First-principles data

La₂TeS₂ in Pnma | HSE06+D3 | calculated bandgap: 0.5 eV
Bi₂BaO₆ in P3̄1m | HSE06 | calculated bandgap: 2.8 eV [observed: optical gap 2.6 eV (diffuse reflectance)]
TaKSi₂O₇ in P4/mbm | HSE06 | calculated bandgap: 5.3 eV
NbO₂ in I4₁/a | G0W0 with spin-orbit coupling | calculated bandgap: 1.0 eV [observed: NbO2 (distorted rutile, body-centred tetragonal, I41/a): band gap 0.85 eV (film, optical absorption)]
Ba3H in P6322 | r²SCAN | calculated bandgap: 0.0 eV
Ni₈OSe₁₅ in P1 | r²SCAN | calculated bandgap: 0.1 eV
ordered Sr₀.₅Ca₀.₅SO₄ in P1̄ | HSE06 | calculated bandgap: 8.0 eV
MgCu₂SiTeSe₃ in Cm | HSE06 | calculated bandgap: 1.8 eV
NbCoSi in P-62m | r²SCAN | calculated bandgap: 0.0 eV
AuBeF₇ in P3 | r2SCAN+rVV10 | calculated bandgap: 1.9 eV
low clinoenstatite MgSiO₃ | r²SCAN | calculated bandgap: 5.6 eV [observed: MgSiO3 (enstatite, Pbca): band gap 8.8 eV (300 K, normal-incidence specular reflectance)]
LaInN2 in Pna21 | QSGW | calculated bandgap: 2.9 eV
TaScPbCaO₆ in R3 | HSE06 | calculated bandgap: 4.7 eV
Sn₁₂Al₂₃AgTe₁₂ in P1 | HSEsol | calculated bandgap: 0.7 eV
In₈BeZn₄CdPbSe₂₀ in P1 | HSE06 | calculated bandgap: 1.3 eV
Mo₆CaO₁₂ in I4/m | HSE06 | calculated bandgap: 1.6 eV
Mg3AsP in P3m1 | HSE06 | calculated bandgap: 1.7 eV
W₄As₃S₈ in P3̄ | HSE06 | calculated bandgap: 1.3 eV
VGaO₄ in P1̄ | HSE06 | calculated bandgap: 4.7 eV
AuPt₅ in Pmmn | r²SCAN | calculated bandgap: 0.0 eV
HfZnAs2 in I-42d | HSE06 | calculated bandgap: 1.5 eV
Bi₃SbS₆ in P2₁/m | DD-RSH-CAM with spin-orbit coupling | calculated bandgap: 1.1 eV
Zn₄Er₃Si₄ in C2/m | r²SCAN (remark: 4f levels left out) | calculated bandgap: 0.0 eV
Sc₃Au₂AgO₆ in Cmcm | HSE06 | calculated bandgap: 3.1 eV